First-principles data

PBE+D3(BJ) run on Cd2ZnSe3 in I-4m2 (remark: doubtful: it includes the strain energy of another functional's geometry) finished: enthalpy of formation = -0.54 eV atom⁻¹
r2SCAN+D3(BJ) run on WSeTe in P-3m1, two-dimensional structure, 3-layer slab finished: m_e* = 0.36 m_0
PET-MAD-S 1.6 (machine-learned potential) run on GaAlNP in R3m finished: frequency of the lowest Γ-point optical mode (negative values denote imaginary frequencies) = 120.9 cm^-1
PBE+D3(BJ) run on NbMoS4 in P-6m2, In incorporated on the Nb sublattice, 1 of 4 replaced finished: density of states N(E) averaged over approximately E_F ± 0.4 eV = 0.281 states/eV per atom
DFT (PBEsol) run on CoPtSi2 in Pmn2_1 finished: atomic volume = 13.2 A^3/atom
DFT (PBE) run on CaMgF4 in Cmmm, (010) facet, 7.1 Å slab finished: surface energy per unit area = 0.44 J/m²
HSE06 hybrid DFT run on Al6As2PSb3 in Cm, (010) surface, 18.7 Å film finished: ionization potential = 5.23 eV
HSE06@PBE run on ordered Mg0.75Zn0.25O in Pm-3m finished: theoretical largest eigenvalue gap in the neighborhood of the Fermi level = 4.007 eV, theoretical ε(lowest unoccupied) − ε(highest occupied) = 4.007 eV
DFT (PBE) run on ordered Si1.5Ge0.5C in Imm2, (100) facet, 4.9 Å slab finished: surface energy per unit area = 1.59 J/m²
HSE06@PBE run on Ga4AlAs5 in I-4, neutral Al-on-Ga antisite, 30-atom cell finished: theoretical largest eigenvalue gap in the neighborhood of the Fermi level = 1.539 eV, theoretical ε(lowest unoccupied) − ε(highest occupied) = 1.539 eV; vs experimental value: Al0.2Ga0.8As (alloy, F-43m): band gap = 1.76 eV (film, low temperature, -400 mV bias, photocurrent onset)
r2SCAN meta-GGA run on ordered MoSi0.5Ge0.5, (100) surface slab, thickness ~10 Å, Nb replacing the outermost Mo atoms finished: density of states N(E) averaged over approximately E_F ± 0.2 eV = 0.587 states/eV per atom
DFT (PBEsol) run on ordered In0.5Al0.5Sb in P3m1, neutral In interstitial, 36-atom supercell, referenced to the pure elements (remark: doubtful) finished: E_form = 1.18 eV
AM05 run on Cr2CO in P-6m2, (11-20) surface, 8.2 Å film (remark: doubtful) finished: E_vac − E_F = 4.28 eV
SevenNet-l3i5 (machine-learned potential) run on gamma-copper iodide finished: atomic volume = 27.8 A^3/atom; vs experimental value: volume = 27.74 Å³/atom (diffraction)
PET-MAD-S 1.6+D3(BJ) (machine-learned potential) run on ordered GaP0.75As0.25 in Amm2 finished: enthalpy of formation = -0.49 eV atom⁻¹
r2SCAN meta-GGA run on MoP2 (molybdenum diphosphide) in C2/m, (100) facet, 14.7 Å slab (remark: doubtful: it includes the strain energy of another functional's geometry) finished: surface energy per unit area = 1.55 J/m²
r2SCAN+rVV10 run on ThOSe (thorium oxyselenide) in P4/nmm, (100) facet, 8.0 Å slab (remark: doubtful: it includes the strain energy of another functional's geometry) finished: surface energy per unit area = 1.26 J/m²
revPBE run on RuAl2, (10-10) film, about 15 Å thick ({211} on the underlying cubic axes), with Ge for the outermost Al finished: E_vac − E_F = 4.26 eV
PET-OMat-S (machine-learned potential) run on thiospinel ZnCo2S4 finished: enthalpy of formation = -0.52 eV atom⁻¹
DFT-LDA run on ZrSnS3Se in P3m1, In incorporated on the Sn sublattice, 1 of 4 replaced (remark: doubtful) finished: total spin moment per cell = 0.246 μ_B, maximum local spin moment = 0.041 μ_B
DFT (PBEsol) run on YAlO3 (yttrium orthoaluminate) in R-3c, (11-20) facet, 10.6 Å slab (remark: doubtful: it includes the strain energy of another functional's geometry) finished: surface energy per unit area = 1.62 J/m²
HSE06@PBE run on ordered Sn0.5Ge0.5O2 in Cmmm finished: theoretical bandgap = 2.80 eV
DFT (PBEsol) run on Rb2Cu2Cl3Br3 in Cm finished: enthalpy of formation = -1.07 eV atom⁻¹
PBE+D3(BJ) run on AgAlCl4 (silver tetrachloroaluminate) in C2/m, two-dimensional structure, 1 ML finished: CBM depth below vacuum = 3.21 eV
DFT (PBE) run on TiSiO4 (titanium orthosilicate) in Cmmm, (100) facet, 15.6 Å slab finished: ionization potential = 7.47 eV
rSCAN run on Nb3Mo3Al2C4 in P-3m1, Ti substituting for Mo (6-fold site), 16.7% Ti finished: density of states N(E) averaged over approximately E_F ± 0.4 eV = 0.417 states/eV per atom
HSE06@PBE run on wurtzite aluminum phosphide in P6_3mc, (10-10) facet, 6.7 Å slab finished: ionization potential = 6.24 eV
DFT (PBE) run on zinc-blende ZnS, neutral vacant Zn site, supercell of 32 atoms (remark: doubtful: the moment doesn't fit the electron count, so bands are partly filled on this k-mesh) finished: total spin moment per cell = 0.889 μ_B, maximum local spin moment = 0.091 μ_B
r2SCAN meta-GGA run on wurtzite aluminum nitride in P6_3mc, Cd incorporated on the Al sublattice, 1 of 36 replaced finished: lattice parameter a = 3.117 Å, cell length c = 5.012 Å, mean dopant-site bond length (CN = 4) = 2.160 Å, volumetric strain based on volume per atom = 1.327 %
DFT (PBEsol) run on SnPtS4 in C2/m finished: orientationally averaged effective hole mass (harmonic average) = 0.466 m_0
DFT (PBE) run on ZrPtSi2 in Pmn21, (010) surface, 11.6 Å film finished: average nearest-neighbor distance = 2.522 Å, slab thickness between the outermost nuclei = 10.48 Å, shortest interatomic distance = 2.384 Å
SCAN run on Ge2CO2 in I-4m2, two-dimensional structure, 2-layer slab finished: ionization potential = 7.78 eV